monoclinic aluminium niobate by vdW-DF-C09 → calculated max. energy gap near E_F 3.493 eV, calculated energy gap between occupied and unoccupied states 3.493 eV
MnO in R-3m, Ag substituting for Mn, under -3.6% of biaxial strain in the (0001) plane, 1 in 14 by DFT-HSE06 → calculated max. energy gap near E_F 1.676 eV, calculated energy gap between occupied and unoccupied states 0.000 eV, total magnetization of the cell 4 μ_B, largest local spin magnetic moment μ_spin 4.509 μ_B; vs lab value: undoped MnO (manganosite, Fm-3m): band gap = 3.6 eV
CsLaIn2I6 in R3, Cd substituting for In (site 1 of 2), 25% Cd by N12-SX → calculated max. energy gap near E_F 1.194 eV, calculated energy gap between occupied and unoccupied states 0.616 eV, total magnetization of the cell 1 μ_B, largest local spin magnetic moment μ_spin 0.331 μ_B
hexagonal tungstic oxide in P6/mmm, Ti substitutional on W (Ti_W), 16.7% Ti doping by rev-vdW-DF2 → calculated max. energy gap near E_F 0.665 eV, calculated energy gap between occupied and unoccupied states 0.000 eV; vs lab value: WO3 (hexagonal, P6/mmm): optical gap = 3.17 eV (nanostructure, hydrothermal nanosheet film grown with 20% ethanol, UV-Vis Tauc plot)
YNbO4 (yttrium orthoniobate) in P2/c, neutral Nb on the Y site (Nb_Y), periodic cell with 24 atoms by r²SCAN+rVV10 → calculated max. energy gap near E_F 2.612 eV, calculated energy gap between occupied and unoccupied states 0.283 eV; vs lab value: undoped YNbO4 (monoclinic fergusonite, C2/c): band gap = 4.55 eV (powder, UV-vis diffuse reflectance)
InSb5Te9 in P3m1, neutral Te vacancy (site 3 of 9), 45-atom cell by DFT-HSE06 → calculated max. energy gap near E_F 0.428 eV, calculated energy gap between occupied and unoccupied states 0.428 eV
GeSi13 in P1, neutral Ge on the Si site (Ge_Si) (site 7 of 7), periodic cell with 42 atoms by GFN1-xTB (tight binding) → calculated max. energy gap near E_F 0.520 eV, calculated energy gap between occupied and unoccupied states 0.520 eV
Cd5ZnS5Se in R3 by DFT-HSE06 → calculated max. energy gap near E_F 2.149 eV, calculated energy gap between occupied and unoccupied states 2.149 eV
kesterite Cu2ZnGeTe4 by PBE0 (remark: doubtful) → calculated max. energy gap near E_F 1.321 eV
CdGa2O4 (cadmium gallium oxide) in Ama2, N substitutional on O (N_O) (site 1 of 3), sublattice concentration 1/24 by evGW0@r²SCAN → calculated max. energy gap near E_F 2.150 eV, calculated energy gap between occupied and unoccupied states 2.150 eV; vs lab value: undoped CdGa2O4 (Fd-3m): band gap = 3.5 eV (powder, diffuse reflectance)
Al6N5As in R3, Si substitutional on As (Si_As), sublattice concentration 1/4 by DFT-HSE06 → calculated max. energy gap near E_F 1.708 eV, calculated energy gap between occupied and unoccupied states 1.107 eV, total magnetization of the cell 1 μ_B, largest local spin magnetic moment μ_spin 0.245 μ_B
BaNb2O6 (barium metaniobate) in Pbam, Pb substitutional on Nb (Pb_Nb), sublattice concentration 1/8 by DFT (LDA) → calculated max. energy gap near E_F 2.315 eV, calculated energy gap between occupied and unoccupied states 0.000 eV; vs lab value: undoped BaNb2O6 (C2221): band gap = 3.84 eV (powder, diffuse reflectance)
Cd7S6Se in R3m, In substitutional on Cd (In_Cd) (site 1 of 7), sublattice concentration 1/21 by DFT-r2SCAN → calculated max. energy gap near E_F 1.020 eV, calculated energy gap between occupied and unoccupied states 0.000 eV
ScOI (scandium oxyiodide), S substitutional on O (S_O) (site 2 of 2) in a sheet, sublattice concentration 1/8 by DFT-HSE06 → calculated max. energy gap near E_F 3.035 eV, calculated energy gap between occupied and unoccupied states 3.035 eV
actinium scandium oxide AcScO3 in Imma, Zr substitutional on Ac (Zr_Ac), sublattice concentration 1/8 by HISS → calculated max. energy gap near E_F 4.067 eV, calculated energy gap between occupied and unoccupied states 2.327 eV, total magnetization of the cell 1 μ_B
La2Si2O7 (lanthanum pyrosilicate) in P1, S substitutional on O (S_O) (site 1 of 14), sublattice concentration 1/28 by r²SCAN+rVV10 → calculated max. energy gap near E_F 4.410 eV, calculated energy gap between occupied and unoccupied states 4.410 eV